First-principles data

Task: estimate the DFT-PBEsol result for the neutral point defect S_i in ordered Cd0.4Zn0.6S0.6Se0.4 (space group Imm2) (30-atom host supercell, chemical potentials taken from the elemental phases).
Answer: defect formation enthalpy ΔH_f 1.43 eV

Q: What does DFT-PBEsol give for the NaLiCuF6(11-20) surface (space group P312) (5.0 Å thick)?
A: The largest single-site spin moment (m_max) is 0.512 Bohr magnetons.

Task: estimate the DFT-r2SCAN result for the La4RhPd(101) surface (space group P4/mcc) (4.7 Å thick).
Answer: E_vac − E_F 2.70 eV

Q: What does DFT-HSE06 give for InCu3O2 (space group Cmce)?
A: The calculated energy band gap is 0.15 eV.

Experimentally, Cs2SnBr4I2 (alloy, Fm-3m) has a band gap of 1.63 eV (film, from diffuse reflectance spectra).
Task: estimate the rSCAN result for Cs2SnBr4I2 (space group I4/mmm).
Answer: calculated energy band gap 1.31 eV

Task: estimate the HISS result for the Rh3Al4(0001) surface (space group R-3m) (13.4 Å thick).
Answer: calculated energy band gap 0.00 eV

Q: What does DFT-HSE06 give for Ga substituting for Zn in Mg3ZnO4 (space group P-43m) (1 in 4)?
A: The calculated largest E_g near the Fermi energy is 4.013 eV and the calculated energy of the lowest unoccupied state relative to the highest occupied state is 0.000 eV.

Task: estimate the MS-PBEl result for the Mg2TiAu3(110) surface (space group P4/mmm) (8.9 Å thick).
Answer: electronic density of states near the Fermi level (within about 0.2 eV) 0.556 states/eV per atom and largest single-site spin moment (m_max) 1.152 Bohr magnetons

Task: estimate the BLYP result for Zr4RhGa (space group I422).
Answer: electronic density of states near the Fermi level (within about 0.4 eV) 1.072 states/eV per atom

Task: estimate the DFT-HSE06 result for the Ni3Si4(11-20) surface (space group R-3m) (5.4 Å thick).
Answer: calculated energy band gap 0.00 eV

Task: estimate the PBEsol+DMFT result for the neutral point defect V_Ni in ScNi4Au (space group F-43m) (24-site supercell).
Answer: max. long-lived d moment (PM state) 0.209 Bohr magnetons and largest instantaneous d-shell magnetic moment 1.013 Bohr magnetons

Q: What does DFT-PBEsol give for the (11-20) surface of La2FeCoO6 (space group R-3) (8.2 Å film)?
A: The net spin moment is 0.52 μ_B/atom.

Task: estimate the v2-sregTM result for a (110) surface slab of TiPt (approx. thickness 8 Å, Au instead of the outermost Pt).
Answer: E_vac − E_F 4.32 eV

Q: What does N12 give for the neutral point defect Ti_Pt (site 2 of 5) in Ti3NbPt12 (space group P4/mmm) (32-site supercell)?
A: The electronic density of states near the Fermi level (within about 0.4 eV) is 0.797 states/eV per atom.

Q: What does DFT-r2SCAN give for a neutral Ba interstitial in Na16Ba6N (space group Im-3m) (46-atom cell)?
A: The electronic density of states near the Fermi level (within about 0.4 eV) is 0.748 states/eV per atom.

Q: What does DFT-PBEsol give for Rb2PdBr4Cl2 (space group I4/mmm)?
A: The electron band mass is 0.47 m_e.

Q: What does DFT-r2SCAN give for the point defect Te_P (site 4 of 4) in ordered In0.875Al0.125P (space group Fmm2) (doped with 6.25% tellurium)?
A: The lattice parameter along the a axis is 8.361 Å, the length of lattice vector b is 16.72 Å, the lattice constant c is 11.80 Å, the average distance from the impurity site to the 4 nearest atoms is 2.834 Å and the ΔV_atom/V_atom is 3.038 %.

Q: What does rVV10 give for the ordered Mg0.5Hg0.5Te(110) surface (space group I-42d) (13.7 Å thick)?
A: The electron affinity χ is 4.23 eV.

Measurements on CaO (Fm-3m) find a bulk modulus of 112.5 GPa (rock salt, single crystal, 298 K, adiabatic, ultrasonic pulse).
Task: estimate the AFQMC result for quicklime.
Answer: incompressibility 110 GPa

Q: What does SevenNet-l3i5 (machine-learned potential) give for BaPdSn (space group P2_13)?
A: The V/N is 31.3 A^3/atom.

Q: What does DFT-r2SCAN give for Ta2NbW2Mo2 (space group Amm2)?
A: The electronic density of states near the Fermi level (within about 0.4 eV) is 0.609 states/eV per atom and the formation energy referenced to the Fmmm phases of Ta3W2Mo2 and Nb3W2Mo2 is 1.098 meV/atom.

Task: estimate the vdW-DF-cx result for the Pd3Ge(010) surface (space group Pnma) (11.6 Å thick) (remark: doubtful: it includes the strain energy of another functional's geometry).
Answer: surface energy σ 1.99 J m⁻²

Task: estimate the DFT-HSE06 result for the point defect Fe_Pd (13-fold site) in Pd6Sn2Te (space group P-62m) (substituted fraction x = 1/18) (remark: doubtful: it includes the strain energy of another functional's geometry).
Answer: substitution energy 1.46 eV

Q: What does DFT-r2SCAN give for the point defect Hf_Zr in Zr2Zn3In3 (space group Pmmm) (substituted fraction x = 1/8)?
A: The lattice parameter along the a axis is 4.244 Å, the length of lattice vector b is 4.248 Å, the lattice constant c is 8.417 Å, the average distance from the impurity site to the 12 nearest atoms is 2.985 Å and the ΔV_atom/V_atom is -0.235 %.

Task: estimate the r2SCAN+rVV10 result for the (100) surface of NbRu5 (space group Cmmm) (7.6 Å film) (remark: doubtful: it includes the strain energy of another functional's geometry).
Answer: surface energy σ 3.43 J m⁻²

Q: What does r2SCAN+rVV10 give for URuB4 (space group Cmmm)?
A: The V/N is 10.0 A^3/atom.

Q: What does r2SCAN+rVV10 give for the point defect Zr_Ti in Ti2MnF9 (space group P-3m1) (doped with 16.7% zirconium)?
A: The total spin moment per cell is 18 Bohr magnetons and the largest single-site spin moment (m_max) is 4.356 Bohr magnetons.

Q: What does r2SCAN+SOC give for the (100) surface of Pt4CuGa (space group C2/m) (16.5 Å film)?
A: The calculated energy band gap is 0.00 eV.

Q: What does DFT-r2SCAN give for BaSeP2O8 (space group C2/m) (remark: doubtful)?
A: The electron band mass is 1.03 m_e.

Task: estimate the DFT-HSE06 result for the V4Ru4Ir5(100) surface (space group I4/m) (9.7 Å thick) (remark: doubtful: it includes the strain energy of another functional's geometry).
Answer: surface energy σ 3.44 J m⁻²

Q: What does DFT-r2SCAN give for the Ca2RhAl(11-20) surface (space group R3m) (4.2 Å thick) (remark: doubtful)?
A: The electronic density of states near the Fermi level (within about 0.2 eV) is 0.656 states/eV per atom.

Q: What does v2-sregTM give for Ba6IrPt2 (space group R-3)?
A: The electronic density of states near the Fermi level (within about 0.4 eV) is 0.687 states/eV per atom.